When CdHgS2 (P3m1) (3 + 3 superlattice) is calculated with DFT (PBEsol) (remark: doubtful: the gap is so narrow that the bands may be crossed or inverted), the computed E_g is 0.07 eV.
When ordered Mg0.25Hg0.75S (#156) ([1-100], [0001] shear strain component = +4.5%) is calculated with DFT (r2SCAN), the computed E_g is 0.41 eV.
We ran Stillinger-Weber (force field) on ordered Cd0.25Zn0.75S0.75Te0.25 (#156) (-0.75% axial strain in the [1-100] direction) and found that its frequency of the lowest Γ-point optical mode (negative values denote imaginary frequencies) is 56.82 cm⁻¹.
We ran DFT (PBEsol) on TaZrVN3 (#174) and found that its B_0 is 277 GPa.
When RhIn2 (#140) is calculated with MACE-MPA-0 (machine-learned potential), the B_0 is 72 GPa.
We ran hybrid DFT (HSE06) on In3AlSbAs3 (Pmm2) (at 2 GPa) and found that its average volume per atom is 27.7 Å^3/atom.
When KYS2 (#166) (+2% (11-20) biaxial strain, out-of-plane dimension fixed) is calculated with hybrid DFT (HSE06), the computed E_g is 3.35 eV. In experiments on KYS2 (R-3m), the optical gap is 4.01 eV (at room temperature, from photoluminescence excitation spectra, on an Eu-doped single crystal).
When ordered In0.6Ga0.4P0.4Sb0.6 (#5) is calculated with r2SCAN+D3(BJ), the m_h* (harmonic average over directions) is 0.097 m_e.
We ran hybrid DFT (HSE06) on MnFe2Co3 (#123) and found that its average volume per atom is 12.0 Å^3/atom.
We ran DFT (PBEsol) on PbHgSTe (#8) and found that its density is 8.421 g/cm^3, its avg. NN distance r_NN is 2.702 Å, its lattice parameter a is 7.762 Å, its cell parameter along the b axis is 4.212 Å, its lattice parameter c is 14.22 Å and its conventional unit-cell parameter β is 105.8 deg.
When ordered Ga0.4Al0.6N (#44) is calculated with DFT (r2SCAN), the average electron effective mass is 0.26 m_e.
We ran hybrid DFT (HSE06) on LaAu5F8 (#119) (cell parameters taken from LaAg5F8) and found that its computed smallest valence-to-conduction band gap at the same k-point is 1.991 eV.
When NbPt2Ge3 (Pm) is calculated with DFT (PBEsol), the frequency of the lowest Γ-point optical mode (negative values denote imaginary frequencies) is 87.70 cm⁻¹, the EPC constant λ is 0.508 and the mean free path l_e of conduction electrons at room temperature is 3.950 nm.
We ran DFT (r2SCAN) on NbCoGe (#186) and found that its average volume per atom is 14.5 Å^3/atom.
We ran hybrid DFT (HSE06) on Ti4IrAg (#123) (pressurized to 2 GPa) and found that its frequency of the lowest Γ-point optical mode (negative values denote imaginary frequencies) is 89.22 cm⁻¹.
When HfTa2Al4 (#139) is calculated with SevenNet-0 (machine-learned potential) (remark: without LO-TO splitting), the top zone-centre optical mode is 373 cm⁻¹.
When Nb4CN3 (#42) is calculated with DFT (r2SCAN), the average volume per atom is 11.0 Å^3/atom.
We ran DFT (PBEsol) on NaRhF6 (#148) and found that its DOS near E_F (about ±0.2 eV) is 0.918 states/eV per atom, its spin polarisation near the Fermi level is -100 %, its Hill-averaged shear modulus G_H is 5.77 GPa, its aggregate Young's modulus Y (VRH) is 12.87 GPa, its c11 is 11.49 GPa and its c12 is -2.32 GPa.
We ran rMS-RPBEl on titanium monoselenide (#194) (-0.5% axial strain in the [0001] direction) and found that its average volume per atom is 17.1 Å^3/atom. Measurements on unstrained TiSe (P63/mmc) find a volume of 17.06 Å³/atom (diffraction).
We ran DFT (PBEsol) on Ag5Al (P4/mmm) and found that its frequency of the lowest Γ-point optical mode (negative values denote imaginary frequencies) is 58.03 cm⁻¹.
We ran DFT (PBEsol) on Ta2VN3 (#194) and found that its DOS near E_F (about ±0.4 eV) is 0.373 states/eV per atom, its Hill-averaged shear modulus G_H is 216.8 GPa, its aggregate Young's modulus Y (VRH) is 537.7 GPa, its c11 is 543.7 GPa, its c12 is 254.5 GPa and its c13 is 178.2 GPa.
When Zn2Si (#225) is calculated with WC, the enthalpy of formation is 0.17 eV per atom.
When Ag2ZnCl4 (#82) is calculated with hybrid DFT (HSE06), the computed E_g is 3.85 eV.
We ran DFT (LDA) on ordered Sr3Al2As2.5P1.5 (#1) (remark: doubtful: it includes the strain energy of another functional's geometry) and found that its formation energy referenced to the C2/c phases of Sr3Al2P4 and Sr3Al2As4 is -1.256 meV/atom.